Relaxed structures from a DFT study of N on O's site in BaTiO3 (R3m)

They can include metastable forms and reference structures, such as a clean host or a free molecule. Learned potentials proposed many of the starting structures, and made any amorphous part.

A periodic cell (Ba12NO35Ti12, charge +4, atomic moments summing to 0.8 μB), relaxed in r2SCAN with forces of up to 0.15 eV/Å left:
60
Lattice="-5.6797 6.5584 -4.6628 2.8399 8.198 4.6628 5.6797 6.5584 -4.6628" pbc="T T T"
O -2.818 9.776 -6.922
O 2.849 9.865 -6.933
O -1.377 12.277 -6.889
O 1.424 12.276 -6.936
O 0.039 14.649 -6.946
Ti -0.035 12.973 -5.823
Ba 0.043 6.592 -4.672
O -4.212 8.954 -4.696
O 2.812 16.365 -4.667
O -2.813 6.517 -4.559
O -1.373 9.033 -4.603
O 4.267 9.007 -4.65
O 1.402 9.082 -4.581
Ba -2.827 11.483 -4.642
O 0.007 11.488 -4.602
Ba 2.813 11.504 -4.621
O -1.435 13.929 -4.626
O 1.475 13.937 -4.596
O 4.281 13.918 -4.604
Ba 0.035 16.38 -4.64
O 1.396 18.838 -4.617
O 2.839 6.522 -4.511
Ti 5.748 9.251 -3.645
Ti 0.013 9.835 -3.591
Ti 2.847 14.764 -3.604
Ti -2.781 5.08 -3.392
N 5.209 11.125 -3.115
O 6.518 10.821 -2.648
Ba -2.779 8.203 -2.297
O 0.025 8.236 -2.29
Ba 2.833 8.172 -2.329
O -1.527 10.652 -2.283
O -2.871 13.056 -2.262
Ba 0.017 13.142 -2.336
O -1.396 15.542 -2.313
O 1.432 15.564 -2.285
O 4.278 15.655 -2.276
Ba 2.844 18.016 -2.341
O -1.425 5.743 -2.227
O 1.323 5.716 -2.152
O 1.455 10.695 -2.238
O 4.321 10.677 -2.245
O 2.882 13.097 -2.242
Ba 5.723 13.442 -2.211
Ti 0.076 16.386 -1.295
Ti 5.677 16.501 -1.29
Ti 0.069 6.775 -1.238
Ti -2.643 11.575 -1.087
Ti 2.67 11.629 -1.118
Ba -2.833 14.614 -0.061
O 2.866 9.784 0.045
Ba 0.031 9.885 0.016
O -1.404 12.282 0.025
O 1.379 7.343 0.053
O 1.434 12.318 0.065
O 4.288 12.296 0.076
Ti 2.933 8.241 1.095
Ti 5.685 13.092 1.071
Ba 2.868 11.474 2.273
O 1.402 9.102 2.401
